crystal	space group	case	functional	remark	volume [Å³/atom]	measured
intermetallic BaAg₂Zn	R-3m	-	MACE-MPA-0 (machine-learned potential)	-	27	-
strontium cadmium copper oxide SrCdCu₄O₆	Pmm2	+2.4% biaxial strain in the (001) plane	hybrid DFT (HSE06)	-	13	-
In₄Ga₂P₃As₃	P3m1	-	DFT-PBEsol	-	25	-
Nb3CN2	Amm2	-	DFT (r2SCAN)	-	12	-
tantalum molybdenum nitride TaMoN₂	P321	-	DFT-PBEsol	-	11	-
Nb5Mo	P4/mmm	-	PET-MAD-S 1.6 (machine-learned potential)	-	18	-
RbIn₂ClBr₂	I4/mmm	-	r²SCAN0	-	37	-
rubidium palladium telluride Rb₂PdTe₂	Immm	-	DFT (r2SCAN)	-	36	-
intermetallic RuPt	P-3m1	-	MS-B86bl	-	14	-
rhombohedral Sb	R-3m	-1% biaxial strain in the (11-20) plane	HSE12	-	31	unstrained Sb (R-3m): volume = 30.14 Å³/atom (diffraction)
intermetallic MoCuAl	I4mm	-	DFT (r2SCAN)	-	14	-
intermetallic ScPt₂Zn₃	Cmmm	-	MACE-MPA-0 (machine-learned potential)	-	16	-
tin silicide Sn₅Si₃	Amm2	-	DFT (r2SCAN)	-	29	-
MgBe₂ZnSeS₃	Cm	-	DFT (r2SCAN)	-	18	-
GaAlBP₃	P3m1	at 16 GPa	MS1	-	15	-
MgMnNi₄Au₂N₂	I4/mmm	-	HISS	not the ground state; doubtful	12	-